When a (11-20)-oriented rhombohedral NaCrSe2 surface [No. 166] (film thickness 7.3 Å) is calculated with HSEsol, the E_vac − E_CBM is 4.16 eV.
We ran DFT (PBEsol) on a (100)-oriented tetragonal InGaTe5 surface [No. 82] (film thickness 7.9 Å) and found that its E_vac − E_CBM is 4.14 eV.
When a (100) slab of HfO2 (~9 Å thick, outermost Hf replaced by Zr) is calculated with DFT-LDA, the E_vac − E_CBM is 2.31 eV.
We ran DFT-LDA on an ultrathin sheet of hexagonal WS2 [No. 194] (3-layer-thick film) and found that its E_vac − E_CBM is 4.38 eV. In the lab, WS2 (R3m) shows an electron affinity of 3.62 eV (film, 1 layer, inverse photoemission with UPS).
We ran hybrid DFT (HSE06) on a (110)-oriented tetragonal Pb4TeSSe2 surface [No. 99] (film thickness 9.2 Å) and found that its E_vac − E_CBM is 3.61 eV.
We ran RPBE on an ultrathin sheet of ordered Sb2S1.5Te1.5 (remark: doubtful) and found that its E_vac − E_CBM is 4.76 eV.
We ran DFT (r2SCAN) on a (010)-oriented orthorhombic In3PAsSb surface [No. 44] (film thickness 6.5 Å) and found that its E_vac − E_CBM is 4.52 eV.
We ran HSE06@PBE on a (110)-oriented cubic MgO surface [No. 225] (film thickness 8.9 Å) and found that its E_vac − E_CBM is 2.32 eV. When MgO (Fm-3m) is measured, the electron affinity is 1 eV.